Computed values

Calculations on Pb2YSbO6 (Fm-3m) with PBEsol yield an onset of strong absorption (10 per μm) of 3.351 eV, a reflectance at 589 nm of 21.99 %, a refractive index at 589 nm of 2.766, an extinction coefficient at 589 nm of 0.000, a refractive index at 193 nm of 1.546 and an extinction coefficient at 193 nm of 1.783.

With OFR2, we obtain for nickel (+0.75% uniaxial strain along [111]) a density of states within about 0.2 eV of the Fermi level of 1.482 states/eV per atom, a mean Fermi velocity of 3.030 10⁵ m/s, a spin polarisation near the Fermi level of -78.31 %, a largest spin moment on one atom of 0.679 μB, an energy relative to the unstrained cell of 0.671 meV/atom and a uniaxial stress, positive in tension of 2.654 GPa. In experiments on unstrained Ni (Fm-3m), the ordered moment is 0.62 μB (for Ni, neutron scattering).

Calculations on C16H12N8Se2 (P-1) (at 3 GPa) with r2SCAN+D3(BJ) yield a volume of 9.1 Å³ per atom.

With PBEsol+DMFT, we obtain for Mn4C (Pm-3m) a largest lasting moment of a d shell in the paramagnet of 3.826 μB and a largest instantaneous moment of a d shell of 3.934 μB.

Calculations on 2H-ScCuO2 with MACE-MPA-0 (machine-learned potential) yield a volume of 13.1 Å³ per atom. In the lab, ScCuO2 (P63/mmc) shows a volume of 12.79 Å³/atom (250 K, diffraction).

With MACE-MPA-0 (machine-learned potential), we obtain for ScNbZr2Ti4As4 (Amm2) a lowest optical phonon at the zone centre (negative if imaginary) of 73.80 cm⁻¹.

Calculations on RePtS3Se (P3m1) with HSE06 yield a calculated band gap of 0.00 eV.

With r2SCAN, we obtain for Ni3O4 (Cmmm) (+3% biaxial strain in the (001) plane) a lattice constant a of 6.005 Å, a lattice constant b of 8.126 Å, a lattice constant c of 2.792 Å, a density of 5.851 g/cm³, a mean distance to the nearest neighbour of 1.931 Å and a shortest distance from O to its first shell of neighbours of 1.884 Å.

With HSE06+D3, we obtain for SnPt2S4Se2 (P3m1) (+1.5% biaxial strain in the (0001) plane) a calculated smallest direct gap of 1.585 eV, an energy relative to the unstrained cell of 5.550 meV/atom and a mean in-plane stress, positive in tension of 2.826 GPa.

Calculations on NaMg2AlSeS3 (Cm) (+2% biaxial strain in the (010) plane) with HSE06+BSE yield a refractive index at 589 nm with excitons of 2.305.

With DD-r2SCANH, we obtain for C6H4BrPO2 (P1) (at 2 GPa) a calculated smallest direct gap of 4.984 eV.

Calculations on In3GaP3Bi (Cm) with PBEsol yield a shear modulus (Hill average) of 25.34 GPa, a Young's modulus (Hill average) of 66.24 GPa, a Poisson's ratio (Hill average) of 0.307, a longitudinal speed of sound in a polycrystal of 4.034 km/s, a transverse speed of sound in a polycrystal of 2.129 km/s and an elastic Debye temperature of 237.4 K.

Calculations on SrCaFeSnO6 (F-43m) with PBEsol yield a reflectance at 589 nm of 33.01 %, a refractive index at 589 nm of 2.463, an extinction coefficient at 589 nm of 1.647, a refractive index at 193 nm of 2.168 and an extinction coefficient at 193 nm of 1.056.

With PBEsol, we obtain for LaNbS4 (I41/a) (remark: without LO-TO splitting) a highest zone-center phonon frequency of 416 cm⁻¹.

With vdW-DF, we obtain for W2Pt2S6TeSe (Cm) a density of states within about 0.4 eV of the Fermi level of 0.348 states/eV per atom.

With r2SCAN, we obtain for Y7Ir2Te2 (Imm2) (+1.5% biaxial strain in the (010) plane) a longest distance from Ir to its first shell of neighbours of 3.132 Å and a strain normal to the (010) plane of -1.341 %.

With r2SCAN+D3(BJ), we obtain for TaTi2Se4Te2 (P3m1) (on the lattice of TaMo2Se4Te2) a density of states within about 0.2 eV of the Fermi level of 0.706 states/eV per atom.

Calculations on tantalum nitride (P63mc) with PBEsol (remark: doubtful) yield a mean Fermi velocity of 3.056 10⁵ m/s.

Calculations on Ti3W5 (Im-3m) with PBEsol yield a bulk modulus of 235 GPa.

Calculations on PdPt3Sn8 (Pm-3m) with LAK yield a reflectance at 589 nm of 59.45 %, an extinction coefficient at 589 nm of 3.801 and an extinction coefficient at 193 nm of 2.465.

With PBEsol, we obtain for CrMnSb2O8 (Cmmm) (+0.75% shear strain between [010] and [100]) a net magnetic moment of 0.56 μB per atom.

Calculations on Pt2Co3Rh (Pmm2) with PBEsol yield a formation energy of 0.01 eV per atom.

Calculations on Mo4CrSi3 (I4/mcm) with MACE-MPA-0 (machine-learned potential) yield a volume of 13.7 Å³ per atom.

With HSE06, we obtain for RhNiCu3Al5 (P4mm) (+2% biaxial strain in the (100) plane) a density of states within about 0.2 eV of the Fermi level of 0.210 states/eV per atom, an energy relative to the unstrained cell of 2.929 meV/atom and a mean in-plane stress, positive in tension of 2.452 GPa.

Calculations on Mg2SnSiN4 (Ama2) with AK13 yield a hole mass (harmonic mean over directions) of 1.692 m_e.

Calculations on Ti5Pt3Ni2Ge5 (C2) (at 5 GPa) with HSE06 yield a longest distance from Ni to its first shell of neighbours of 2.449 Å and a change in volume of -2.753 %.

Calculations on Cd3Zn2S2Te3 (Imm2) with PET-MAD-S 1.6 (machine-learned potential) yield a bulk modulus of 49 GPa.

Calculations on AuAgPd2In2 (P3m1) with HSE06 yield a density of states within about 0.2 eV of the Fermi level of 0.287 states/eV per atom.

Calculations on C8H6Te2 (P21/c) with LDA (remark: doubtful) yield a mean electron effective mass of 2.18 electron masses.

With PBEsol, we obtain for Rb2MgMnF6 (P4/mmm) (remark: not the ground state) a largest spin moment on one atom of 4.126 μB.

Calculations on Sr2BiNbO6 (C2/m) with OFR2 yield a formation energy of -2.57 eV per atom.

With r2SCAN, we obtain for Ba6Se4S (C2/m) (+2% biaxial strain in the (100) plane, other dimensions held) a calculated band gap of 0.00 eV.